DFT results

According to hybrid DFT (HSE06), N_O in Ba2ScBiO6 (space group R-3) (substitution level 1/18) has a calculated largest energy gap near the Fermi level of 1.625 eV, a calculated energy separation between the highest filled and lowest empty states of 1.517 eV, a net μ_spin per cell of 1 μB and a maximum local spin moment of 0.759 μB. At the TASK level, Ge substituting for Al (next to 6 C) in Al2CO (space group R-3m) (1 in 16) shows a calculated largest energy gap near the Fermi level of 1.488 eV and a calculated energy separation between the highest filled and lowest empty states of 0.000 eV. At the hybrid DFT (HSE06) level, Sr5Cu2O8 (space group I4/mmm) shows a calculated largest energy gap near the Fermi level of 2.029 eV and a calculated energy separation between the highest filled and lowest empty states of 2.029 eV. At the DFT-PBEsol level, Sn_B in wurtzite BP (space group P63mc) (2.78% Sn doping) shows a calculated largest energy gap near the Fermi level of 0.759 eV and a calculated energy separation between the highest filled and lowest empty states of 0.000 eV. When undoped BP (F-43m) is measured, the band gap is 2.0 eV (300 K). At the hybrid DFT (HSE06) level, Pb substituting for Al in Ga2AlPAs2 (space group C2) (1 in 6) shows a calculated largest energy gap near the Fermi level of 1.043 eV and a calculated energy separation between the highest filled and lowest empty states of 0.000 eV. At the r2SCAN+D3(BJ)-ATM level, Zn substituting for P in a sheet of AgP2VS6 (1 in 4) (remark: not the ground state; doubtful) shows a calculated largest energy gap near the Fermi level of 0.345 eV. At the hybrid DFT (HSE06) level, In4PAs2Sb (space group I-42m) shows a calculated largest energy gap near the Fermi level of 0.456 eV and a calculated energy separation between the highest filled and lowest empty states of 0.456 eV. At the optB88-vdW level, Bi_Sn in BaHgSnS4 (space group Ama2) (substitution level 1/4) shows a calculated largest energy gap near the Fermi level of 1.035 eV and a calculated energy separation between the highest filled and lowest empty states of 0.072 eV. When undoped BaHgSnS4 (Ama2) is measured, the band gap is 2.77 eV (powder).